crystal; space group; case; theory; remark; ionization potential [eV]; measured
rhombohedral Ga2GeTe (11-20) surface; R3m; film thickness 4.2 Å; DFT (LDA); -; 5.2; -
ScBiSSeTe; -; sheet; DFT (LDA); doubtful; 5.7; -
orthorhombic ordered GeS0.5Se0.5; Pmc21; nanosheet, 4-layer slab; rev-vdW-DF2; doubtful; 4.5; GeS0.5Se0.5 (alloy, Pnma): ionisation energy = 5.6 eV (XPS)
monoclinic Hf2ZrS2Se4; Cm; nanosheet, 2-layer slab; hybrid DFT (HSE06); -; 6.2; -
tetragonal Li2ClF (110) surface; P4/mmm; film thickness 16.5 Å; DFT (LDA); -; 7.6; -
MoSeTe; P63mc; sheet, 2 layers; optB88-vdW; doubtful; 4.4; -
WMoS2Se2; Pm; sheet, 2 layers; PBE0@PBE; doubtful; 5.1; -
3R-molybdenum disulfide; R3m; nanosheet, 3-layer slab; DFT (LDA); doubtful; 5.2; MoS2 (2H monolayer, P63/mmc): ionisation energy = 6.02 eV (monolayer, UPS)
rhombohedral germanium selenide; -; nanosheet, 2-layer slab; hybrid DFT (HSE06); doubtful; 5.8; GeSe (orthorhombic layered, Pnma): ionisation energy = 5.48 eV (XPS)
copper(I) chloride; -; thin (110)-oriented layer, ≈9-Å-thick layer; WC; -; 5.2; -
Ge2N2O; Imm2; (110) surface, 11.8 Å film; PBEsol+D3; -; 6.8; -
rhombohedral lanthanum iodide; R-3; nanosheet, number of layers: 1; PBE+D3(BJ); -; 6.8; -
Cd3SSe2; P-3m1; (10-10) surface, 3.4 Å film; DFT-PBEsol; -; 4.7; -
rhombohedral ordered Ga0.8Al0.2P (11-20) surface; R3m; film thickness 5.8 Å; vdW-DF-cx; -; 5.3; -
WMoO4; Cm; sheet, 3 layers; DFT-PBE; -; 6.4; -
monoclinic Pb2P2S7 (001) surface; C2; film thickness 7.3 Å; HSE06@PBE; -; 6.4; -
trigonal manganese(III) chloride; P3212; nanosheet, number of layers: 1; DFT (LDA); not the ground state; 6.9; -
rhombohedral indium monoselenide; R3m; nanosheet, 3-layer slab; r2SCAN+D3(BJ); -; 5.7; -
rhombohedral ordered Cs0.5Na0.5F (11-20) surface; R-3m; film thickness 9.5 Å; DFT-PBEsol; -; 5.0; -
monoclinic AgBiO2 (silver bismuth oxide); C2/m; (010) surface plane, film thickness 8.8 Å; PBE+D3(BJ); -; 4.5; -
orthorhombic Hg2ZnTe3 (mercury zinc telluride); Imm2; (010) surface plane, film thickness 6.9 Å; DFT-PBEsol; -; 5.1; -
monoclinic SnPtSe4 (tin platinum selenide); P2/m; nanosheet, number of layers: 1; PBE+D3(BJ); -; 5.4; -
monoclinic ordered In0.6Al0.4P0.8Sb0.2 (010) surface; Cm; film thickness 6.2 Å; DFT-PBE; -; 5.3; -
α-quartz silica (0001) surface; -; film thickness 9.1 Å; DFT-PBEsol; -; 8.4; SiO2 (amorphous): ionisation energy = 9.4 eV
rhombohedral magnesium silicon nitride (11-20) surface; R-3m; film thickness 4.2 Å; DFT-PBE; -; 4.1; -
tetragonal lead tungstate (001) surface; -; film thickness 11.9 Å; PBE0@PBE; -; 8.3; -
fluorite-type strontium fluoride (110) surface; -; film thickness 10.4 Å; DFT-PBE; -; 6.4; SrF2 (Fm-3m): ionisation energy = 10.96 eV (printed as work function, Fermi energy plus half the gap)
rhombohedral InGaMgO4 (indium gallium magnesium oxide); R3m; (11-20) surface plane, film thickness 6.7 Å; DFT (r2SCAN); -; 6.3; -
trigonal carbon dioxide (0001) surface; P3121; film thickness 6.1 Å; DFT (r2SCAN); -; 9.7; -
rhombohedral ordered AlSe0.5S0.5; R3m; nanosheet, 2-layer slab; MS2; -; 6.1; -
Ga3Se2S; -; nanosheet; HSE06@PBE; -; 6.4; -
rutile titanium dioxide (100) surface; P42/mnm; film thickness 6.9 Å; DFT-PBEsol; -; 7.8; TiO2 (P42/mnm): ionisation energy = 8.2 eV ((110) face)